DFT-PBEsol gives the iron germanide Fe3Ge in Fm-3m (uniaxial strain ε = -1.2% along [111]) (remark: without LO-TO splitting) a top zone-centre optical mode of 282 cm-1.
r2SCAN+rVV10 predicts that SrLi2S2 in P-3m1 has a V/N of 20.2 A^3/atom.
GW (G0W0 from r2SCAN) predicts that ordered Sn0.75Ge0.25O2 in Pmmm has a calculated energy gap of 2.89 eV.
DD-RSH-CAM gives ordered In0.25Ga0.25Al0.5N in R-3m (under 10 GPa) a calculated smallest valence-to-conduction band gap at the same k-point of 4.700 eV.
DFT-HSE06 predicts that intermetallic IrCuIn4 in P4/mmm has a calculated energy gap of 0.00 eV.
DFT-HSE06 gives AgPt in P4/mmm (1 + 1 superlattice) a calculated energy gap of 0.00 eV.
DFT-PBEsol gives Mg2PtAuGa in C2/c a polycrystalline transverse sound velocity of 2.160 km/s and an elastic Debye temperature θD of 274.6 K.
DFT-HSE06 gives Ba2NH in P-3m1 a formation enthalpy of -0.53 eV/atom.
r2SCAN+D4 predicts that AlPS4 in I-4 has a calculated smallest valence-to-conduction band gap at the same k-point of 3.032 eV.
SevenNet-l3i5 (machine-learned potential) gives intermetallic HfCuAl in P4/nmm a bulk elastic modulus of 128 GPa.
DFT (LDA) gives Sn2SiGe3 in P3m1 a formation enthalpy of 0.08 eV/atom.
TASK predicts that Ga3AlPBi3 in Amm2 has a calculated energy gap of 0.00 eV.
DFT-PBEsol gives intermetallic AuMgCu2 in P4/mmm a bulk resistivity at room temperature of 4.1 μΩ-cm.
DFT-PBEsol gives ordered InP0.5As0.25Sb0.25 in P3m1 (under 2 GPa) a calculated energy gap of 0.00 eV.
DFT (LDA) predicts that intermetallic La2PtSn3 in Imm2 has a DOS within ~0.2 eV of EF of 0.561 states/eV per atom.
DFT-HSE06 gives Li3POSe3 in Cm (remark: without LO-TO splitting) a top zone-centre optical mode of 932 cm-1.
As measured, MgSiAs2 (I-42d) at ambient pressure has a band gap of 1.83 eV. r2SCAN+D3(BJ)-ATM predicts that chalcopyrite MgSiAs2 (under 2 GPa) has a calculated energy gap of 1.40 eV.
DFT-r2SCAN predicts that BaMnSO in P21/m has a V/N of 20.2 A^3/atom.
PET-MAD-S 1.6 (machine-learned potential) gives intermetallic TiW3 in P4/mmm a lowest zone-center optical phonon frequency (negative if imaginary) of 140.5 cm-1.
When unstrained Ti3Ag (P4/mmm) is measured, the volume is 17.31 Å³/atom (diffraction). DFT-HSE06 gives Ti3Ag in Pm-3n (-2% biaxial strain in the (001) plane) a V/N of 16.3 A^3/atom.
PET-OMat-S (machine-learned potential) gives the cadmium zinc sulfide CdZn6S7 in R3m (applied [11-20]–[0001] shear of +3.6%) (remark: without LO-TO splitting) a top zone-centre optical mode of 332 cm-1.
DFT-HSE06 predicts that ordered In0.2Al0.8Sb0.2P0.8 in Cm has a formation enthalpy of -0.54 eV/atom.
SevenNet-0 (machine-learned potential) predicts that Sr3Ca3Pt3AgAu2 in C2 has a formation enthalpy of -0.74 eV/atom.
DFT-PBEsol gives intermetallic LaAuPb in P63mc a C44 of 45.02 GPa, a ν_VRH of 0.285, a longitudinal wave speed cL in a polycrystal of 3.232 km/s, a polycrystalline transverse sound velocity of 1.773 km/s and an elastic Debye temperature θD of 197.8 K.
PET-OMat-S (machine-learned potential) gives CaYCuSe3 in Cmcm a formation enthalpy of -1.51 eV/atom.
DFT-r2SCAN gives Al2NP in P3m1 a lattice constant a of 3.463 Å, a c-axis length of 5.754 Å, a D_calc of 2.749 g/cm³, a mean nearest-neighbour distance of 2.022 Å, a shortest P nearest-neighbour distance of 2.243 Å and a distance from P to its farthest first-shell neighbor of 2.356 Å.
DFT-HSE06 predicts that YRu2Ga2C in P4/mmm has a V/N of 15.1 A^3/atom.
DFT-HSE06 gives Cd3Zn3S2Se4 in P3m1 (under uniaxial strain of +1.6% in the [1-100] direction, other dimensions fixed) a calculated energy gap of 1.73 eV.
DFT-r2SCAN gives ordered In0.5Al0.5N in R3m (biaxially strained by -1.5% in the (10-10) plane) an out-of-plane strain ε⊥ for the (10-10) orientation of 1.169 %.
DFT-r2SCAN predicts that Cd3Zn2Se2Te3 in Imm2 (-2% biaxial strain in the (010) plane) has a calculated smallest valence-to-conduction band gap at the same k-point of 1.024 eV.
DFT-PBEsol gives In7AlP8 in F-43m (remark: without LO-TO splitting) a top zone-centre optical mode of 376 cm-1.
DFT-r2SCAN gives the niobium ruthenium zinc germanide NbRu4Zn2Ge in P4/mmm a D_calc of 10.46 g/cm³, a mean nearest-neighbour distance of 2.605 Å, a lattice constant a of 4.278 Å, a c-axis length of 6.079 Å and an average nearest-neighbor distance at the 14-coordinate Nb site of 2.820 Å.